Computed values

According to PBE, TiV2Ir5 (#72) has a total magnetic moment per atom of 0.00 μ_B/atom.
According to optB88-vdW, PbMnCl6 (#51) has a total magnetic moment per atom of 0.49 μ_B/atom.
According to PBEsol, W2CoAg (#47) has a total magnetic moment per atom of 0.12 μ_B/atom.
According to PBEsol, Mg6CoNi2 (P2) (+1% biaxial strain in the (001) plane) has a total magnetic moment per atom of 0.09 μ_B/atom.
According to r2SCAN, K3MoF6 (#225) (15 GPa) has a total magnetic moment per atom of 0.30 μ_B/atom.
According to PBEsol, MgFeF4 (#65) (-1.5% [001] uniaxial strain) has a total magnetic moment per atom of 0.67 μ_B/atom.
According to PBE+D3, Sr2CuTeO6 (#87) has a total magnetic moment per atom of 0.10 μ_B/atom.
At the PBE level, a sheet of VSeTe (+0.5% biaxial strain in its plane) shows a total magnetic moment per atom of 0.33 μ_B/atom.
At the r2SCAN level, LaAlMnO5 (P31) shows a total magnetic moment per atom of 0.38 μ_B/atom.
According to r2SCAN, K2Mn2O3F2 (#12) has a total magnetic moment per atom of 0.89 μ_B/atom.
According to PBE+U, NaVSe2O8 (#12) has a total magnetic moment per atom of 0.00 μ_B/atom.
According to LDA (VWN), Fe7W (#229) has a total magnetic moment per atom of 1.69 μ_B/atom.
At the WC level, MoVN2 (#123) (remark: doubtful) shows a total magnetic moment per atom of 0.10 μ_B/atom.
According to PBEsol, CuMn2AsSe4 (#8) (ε_biax = +2% in the (001) plane) has a total magnetic moment per atom of 0.00 μ_B/atom.
At the TPSS level, rhombohedral BiFeO3 (ε_biax = +0.75% in the (0001) plane) shows a total magnetic moment per atom of 0.00 μ_B/atom. When BiFeO3 (perovskite) is measured, the saturation moment per atom is 0.01 μB (in a saturating field, 5 K, weak ferromagnetism of canted antiferromagnet, epitaxial film, SQUID magnetometry).
At the PBEsol level, MgNiFe4O8 (#160) (ε_biax = -0.8% in the (0001) plane) (remark: not the ground state; doubtful: a reported test of magnetic order or of stability may not show what is said of it) shows a total magnetic moment per atom of 0.68 μ_B/atom. Experiment gives MgNiFe4O8 (alloy, Fd-3m) a saturation moment per atom of 0.2132 μB (nanostructure, 5 K, SQUID saturation magnetization).
At the PBEsol level, CoAg2Cu (P2/m) (+0.8% biaxial strain in the (010) plane) shows a total magnetic moment per atom of 0.40 μ_B/atom.
According to PBE, TiAg (#221) has a total magnetic moment per atom of 0.50 μ_B/atom.
According to PBEsol, Nd2V2O7 (#227) (+3% biaxial strain parallel to (001), zero out-of-plane strain) has a total magnetic moment per atom of 0.73 μ_B/atom.
At the PBEsol level, V2IrNiSi2 (R3m) shows a total magnetic moment per atom of 0.16 μ_B/atom.
At the PBEsol level, FeMnNi (#107) (remark: not the ground state) shows a total magnetic moment per atom of 1.21 μ_B/atom.
At the PBEsol level, NiNbO4 (#13) shows a total magnetic moment per atom of 0.17 μ_B/atom.
According to PBE+U, Eu2Mn12Co5 (R-3m) has a total magnetic moment per atom of 0.14 μ_B/atom.
According to r2SCAN, Cs2Mn3O4 (#15) has a total magnetic moment per atom of 0.00 μ_B/atom.
According to LDA, CdCuO2 (#156) has a total magnetic moment per atom of 0.00 μ_B/atom.
At the MS2 level, a freestanding sheet of NiO (under an in-plane biaxial strain of -1%) shows a total magnetic moment per atom of 0.55 μ_B/atom.
At the HSE06 level, Sr2ZrRuO6 (#87) shows a total magnetic moment per atom of 0.20 μ_B/atom.
According to r2SCAN, LiSrNiF6 (#163) has a total magnetic moment per atom of 0.33 μ_B/atom.
According to PBE, Fe2VAs3 (#6) has a total magnetic moment per atom of 0.08 μ_B/atom.
At the r2SCAN level, ZrRuN2 (#123) shows a total magnetic moment per atom of 0.11 μ_B/atom.
At the optB88-vdW level, MgHg2CoO4 (#8) shows a total magnetic moment per atom of 0.00 μ_B/atom.
According to RPBE, Fe2Co4PbSi (#166) (ε_biax = -0.5% in the (0001) plane) has a total magnetic moment per atom of 1.22 μ_B/atom.